Simulation summary

4H-gallium selenide by r2SCAN+D3(BJ)-ATM → computed widest gap near the Fermi level 1.482 eV, computed gap between filled and empty levels 1.482 eV [observed: GaSe (P63mc): band gap = 2.3 eV (film, 3 layers, 77 K, scanning tunnelling spectroscopy)]
monoclinic MgAu2F8 (C2/m, #12), two-dimensional structure, 1 layer by HSE06+D3 → computed band gap 4.16 eV
CuInAl4O8 (F-43m), neutral Al-on-In antisite, 56-atom cell by HSE → computed gap between filled and empty levels 1.595 eV
orthorhombic AuAl(100) slab (Pnma, #62), 12.4 Å film by HSE → work function 4.33 eV
orthorhombic HfAuIn (Cmcm, #63), Cu-on-Au substitution (Cu_Au), 1 in 10 by PET-OMat-S (machine-learned potential) → substitution energy 0.84 eV
ZrNi2Si2 (I4/mmm), Ru substituting for Si, 1 in 10 by GGA-PBEsol → density of states within about 0.4 eV of the Fermi level 0.610 states/eV per atom
zinc metasilicate ilmenite, Fe-on-Si substitution (Fe_Si), 1 in 8 by PBEsol+SOC → net spin moment of the cell 2 μB, largest spin moment on one atom 1.704 μB, largest orbital moment on one atom, in size 0.005 μB
SnGeSi4 (I-4m2), neutral Ge-on-Sn antisite, 30-atom cell by DD-r2SCANH → computed widest gap near the Fermi level 0.882 eV, computed gap between filled and empty levels 0.882 eV